Calculated properties

| Crystal | Symmetry | Case | Theory | Remark | Result | experimental value |
|---|---|---|---|---|---|---|
| rhodium platinum oxide RhPtO₄ | Cmmm | (010) slab, 12.8 Å slab | DFT-PBEsol | - | mean distance to the nearest neighbour 1.958 Å; distance between the film's outermost nuclei 12.09 Å; shortest distance between two atoms 1.917 Å | - |
| OsRuB4 | Pmm2 | (110) surface, 9.7 Å film | DFT-PBE | - | work function 5.36 eV | - |
| B₂NP | P3m1 | - | HSE06@PBE | - | calculated widest gap near the Fermi level 1.243 eV; calculated gap between filled and empty levels 1.243 eV | - |
| Bi₅SbTe₉ | Cm | neutral antisite Bi on the Te sublattice (BiTe) (site 3 of 6), supercell size: 30 atoms | PBE+D3 | doubtful | net spin moment of the cell 0.000 μB; largest spin moment on one atom 0.000 μB | - |
| PbSnS2 | R-3m | (11-20) surface, 6.3 Å film | DFT-PBE | - | calculated band gap 0.00 eV | bulk PbSnS2 (Pnma): optical gap = 1.05 eV |
| Si₃C₂ | R3m | - | DFT-PBEsol | - | lattice constant a 3.095 Å; lattice constant c 42.43 Å | - |
| ScInSiGeO₇ | P1 | - | DFT-PBE | - | density 4.447 g/cm³; mean distance to the nearest neighbour 1.770 Å; lattice constant a 4.873 Å; lattice constant b 5.510 Å; lattice constant c 5.513 Å; mean distance from Ge to its 4 nearest neighbours 1.764 Å | - |
| Mn₂NiZn intermetallic | P4/mmm | (110) slab, 6.1 Å slab | SevenNet-0 (machine-learned potential) | - | surface energy 1.42 J/m² | - |
| BiSbTe₃ | R3m | atomically thin sheet, 3-layer stack | PBE+D3(BJ) | doubtful | ionization potential 4.80 eV | - |
| SnSb2Te4 | - | Bi substituting for Sb in a sheet, 1 in 8 | rSCAN | - | ionization potential 5.07 eV | - |
| Ga2AlPAs2 | Pm | - | GFN1-xTB (tight binding) | - | shear modulus (Hill average) 31.47 GPa; Young's modulus (Hill average) 79.81 GPa | - |
| magnesium oxide MgO | Fm3̄m | (110) slab, 14.9 Å slab | SevenNet-0 (machine-learned potential) | - | surface energy 2.14 J/m² | MgO (Fm-3m): mean surface energy = 1 J/m² (298 K) |
| MnSe2 | - | (001) film, about 9 Å thick, with Te for the outermost Se | DFT-PBEsol | - | density of states within about 0.2 eV of the Fermi level 0.646 states/eV per atom; spin polarisation near the Fermi level -27.93 %; largest spin moment on one atom 3.384 μB | - |
| hafnium vanadium oxide HfVO₄ | Cmmm | (010) slab, 13.3 Å slab | DFT-PBE | doubtful | net moment 0.17 μB per atom | - |
| Cd2HgSeTe2 | P3m1 | (11-20) surface, 4.5 Å film | HSEsol | - | calculated smallest direct gap 2.443 eV | - |
| ZrSSe | R3m | sheet, 1 layer | DFT (LDA) | doubtful: it includes the strain energy of another functional's geometry | energy of formation -1.31 eV per atom | - |
| indium gallium aluminum oxide InGaAl₂O₆ | R3 | neutral antisite Al on the Ga sublattice (AlGa), supercell size: 40 atoms, reference: pure elements | SCAN | doubtful: it includes the strain energy of another functional's geometry | defect formation energy -3.23 eV | - |
| HfTiVN3 | P3m1 | neutral Hf vacancy, 24-atom cell | DFT-r2SCAN | - | mean outward shift of the defect site's first shell of neighbours 0.052 Å; largest shift of a host atom 0.221 Å | - |
| ilmenite-type LiNbO₃ | - | - | PET-OMAD-S (machine-learned potential) | - | volume 11.0 Å³ per atom | volume = 11.26 Å³/atom (diffraction) |
| Ru2ZnSi | P4/mmm | (110) surface, 6.2 Å film | DFT-PBEsol | - | density of states within about 0.2 eV of the Fermi level 1.051 states/eV per atom | - |
| LuTlSe2 | R-3m | neutral Se vacancy, 28-atom cell | DFT-r2SCAN | - | mean outward shift of the defect site's first shell of neighbours 0.155 Å; largest shift of a host atom 0.416 Å | - |
| hafnium zirconium carbide HfZrC₂ | P4/mmm | - | r²SCAN+rVV10 | - | density of states within about 0.4 eV of the Fermi level 0.129 states/eV per atom | - |
| cerium hafnium oxide CeHfO₄ | P4/mmm | - | DFT-PBEsol | - | volume 11.9 Å³ per atom | - |
| Sn₂AsPCl₂ | Pm | atomically thin sheet, 1-layer slab | HSE06+D3(BJ)-ATM | - | calculated band gap 2.42 eV | - |
| gallium aluminum antimonide GaAlSb₂ | P3m1 | neutral antisite Sb on the Ga sublattice (SbGa), supercell size: 36 atoms, reference: pure elements | MACE-MPA-0 (machine-learned potential) | - | defect formation energy 1.05 eV | - |
| magnesium zinc oxide Mg₃ZnO₄ | P4/mmm | P on the O site (PO) (site 3 of 3), biaxial ε_∥ = +1.6% on (001), doping level 1/16 | r²SCAN+D4 | - | net spin moment of the cell 0.926 μB; largest spin moment on one atom 0.200 μB | - |
| lithium tantalum niobium oxide Li₂TaNbO₆ | R3 | - | DFT-PBEsol | - | lattice constant a 5.138 Å; lattice constant c 13.79 Å | - |
| MnFe₃ intermetallic | P4/mmm | neutral Mn vacancy (VMn), in the manganese-rich limit, using a cell of 32 atoms | DFT-PBEsol | - | defect formation energy 2.29 eV | - |
| ruthenium nickel germanide RuNiGe₂ | P2₁ | (100) slab, 9.5 Å slab | DFT-PBE | - | work function 4.40 eV | - |
| WC-type NbN | - | (112̄0) slab, 8.9 Å slab | DFT-PBE | - | surface energy 2.88 J/m² | - |
| Pb₃Se₂Te | P2₁/m | (010) slab, 8.8 Å slab | DFT-PBE | - | electron affinity 3.77 eV | - |
| La₃CuGeSe₇ | P6₃ | As on the Se site (AsSe) (site 1 of 3), substitution level 1/14 | PW91 | doubtful: it includes the strain energy of another functional's geometry | substitution energy 2.05 eV | - |